Simulation summary

RPA@r²SCAN predicts that P₂S₂Se [R-3m] has a heat of formation of 0.11 eV/atom.
HSE06 gives La6Al2NO [Fm-3m] (remark: doubtful: it includes the strain energy of another functional's geometry) a heat of formation of -1.18 eV/atom.
PBEsol predicts that Nb3SnGe5 [C2] has a heat of formation of -0.37 eV/atom.
r²SCAN+rVV10 predicts that Ag₃TeO₃F₃ [R3] has a heat of formation of -1.10 eV/atom.
HSE06 predicts that Y₂PdZnO₆ [R-3] has a heat of formation of -2.26 eV/atom.
r²SCAN+D3(BJ) predicts that Bi₆Se₄S₂Te₃ [C2/m] has a heat of formation of -0.35 eV/atom.
SCAN predicts that MgTa2S4 [Pnnm] (remark: doubtful: it includes the strain energy of another functional's geometry) has a heat of formation of -1.38 eV/atom.
HSE06 predicts that TiMoSe₄ [Cmm2] (remark: doubtful: it includes the strain energy of another functional's geometry) has a heat of formation of -0.86 eV/atom.
r²SCAN predicts that Ba₂Sr₄TiO₈ [I4/mmm] has a heat of formation of -3.02 eV/atom.
HSE06+D3(BJ) gives InSbSSe₂ [P3m1] (remark: doubtful: it includes the strain energy of another functional's geometry) a heat of formation of -0.48 eV/atom.
PBEsol gives LuTe [P6₃/mmc] a heat of formation of -1.16 eV/atom.
PBEsol predicts that CaZr₄N₅ [I4/m] has a heat of formation of -1.82 eV/atom.
r²SCAN-L predicts that FeCuSbAsO₆ [R3] (remark: doubtful: it includes the strain energy of another functional's geometry) has a heat of formation of -1.08 eV/atom.
PET-OMat-S (machine-learned potential) gives Bi₂SbTe₄ [Imma] a heat of formation of -0.14 eV/atom.
r²SCAN predicts that inverse spinel MgFe₂O₄ [Imma] has a heat of formation of -2.07 eV/atom. Experiment gives MgFe2O4 (alloy, Fd-3m) a formation enthalpy of -1441 kJ/mol, or -2.134 eV/atom (298.15 K, assessed experimental thermochemistry).
PBEsol predicts that LuCuO₃ [Pm-3m] has a heat of formation of -1.80 eV/atom.
r²SCAN predicts that K4ThO4 [C2/m] has a heat of formation of -2.24 eV/atom.
MACE-MPA-0 (machine-learned potential) predicts that Si₂ZrGeO₈ [I-42m] has a heat of formation of -2.42 eV/atom.
PBEsol predicts that UPSe [P4/nmm] has a heat of formation of -0.95 eV/atom.
PET-OMat-S (machine-learned potential) gives Zr2MoTe6 [C2/m] (remark: doubtful: it includes the strain energy of another functional's geometry) a heat of formation of -0.59 eV/atom.
TM gives NiAs-type PtSb a heat of formation of -0.41 eV/atom. When it is measured, the formation enthalpy is -105 kJ/mol (298.15 K, direct synthesis calorimetry).
r²SCAN gives CrBrI2 [Cmcm] (remark: not the ground state; doubtful: it includes the strain energy of another functional's geometry) a heat of formation of -0.92 eV/atom.
PBEsol gives Sr₂TiPtO₆ [P4/mbm] a heat of formation of -2.45 eV/atom.
RPA@PBEsol gives VS [P6₃mc] (remark: doubtful: it includes the strain energy of another functional's geometry) a heat of formation of -0.63 eV/atom. Experimentally, VS (B8, P63/mmc) has a formation enthalpy of -188 kJ/mol, or -0.974 eV/atom (298 K).